{"compound": "Ti2CSi", "space_group": "P63/mmc", "system": "+1.5% biaxial strain in the (0001) plane", "method": "DFT-PBEsol", "volume [Å³/atom]": 12.8}
{"compound": "SnAgBaNaS4", "space_group": "I-4, No. 82", "method": "hybrid DFT (HSE06)", "calculated smallest direct gap [eV]": 2.736}
{"compound": "Zn2Cd3SSe4", "space_group": "Imm2", "method": "hybrid DFT (HSE06)", "longest distance from Zn to its first shell of neighbours [Å]": 2.503}
{"compound": "In2Al2PSb3", "space_group": "R3m", "system": "-2% biaxial strain in the (0001) plane", "method": "hybrid DFT (HSE06)", "density of states within about 0.2 eV of the Fermi level [states/eV per atom]": 0.025, "energy relative to the unstrained cell [meV/atom]": 8.531, "mean in-plane stress, positive in tension [GPa]": -2.361}
{"compound": "rutile hafnium oxide", "method": "SCAN+rVV10", "volume [Å³/atom]": 12.2, "measured": "HfO2 (P21/c): volume 11.53 Å³/atom (diffraction)"}
{"compound": "WSnO4", "space_group": "Pnna", "system": "+1.5% biaxial strain in the (001) plane", "method": "PET-OMat-S (machine-learned potential)", "energy relative to the unstrained cell [meV/atom]": 3.225, "mean in-plane stress, positive in tension [GPa]": 2.354}
{"compound": "Ge2C3", "space_group": "R3m", "method": "GFN1-xTB (tight binding)", "remark": "without LO-TO splitting", "highest zone-center phonon [cm-1]": 947}
{"compound": "ScCu4Ga", "space_group": "F-43m", "method": "DFT-PBEsol", "longitudinal speed of sound in a polycrystal [km/s]": 5.363, "transverse speed of sound in a polycrystal [km/s]": 2.878, "elastic Debye temperature [K]": 403.1}
{"compound": "Sc-Fe-Pd compound Sc2FePd", "space_group": "P4/mmm, No. 123", "method": "rMS-RPBEl", "volume [Å³/atom]": 16.6}
{"compound": "Rh-Ga-Al-Sn compound Rh4GaAlSn2", "space_group": "Pmmm, No. 47", "method": "hybrid DFT (HSE06)", "lowest optical phonon at the zone centre (negative if imaginary) [cm⁻¹]": 73.71}
{"compound": "Cs2Ge2O3", "space_group": "R-3m", "method": "DFT-PBEsol", "elastic Debye temperature [K]": 244.6}
{"compound": "MoAs2", "space_group": "Cmc21", "method": "vdW-DF-C09", "remark": "doubtful: it includes the strain energy of another functional's geometry", "energy relative to the C2/m structure [meV/atom]": 49.88}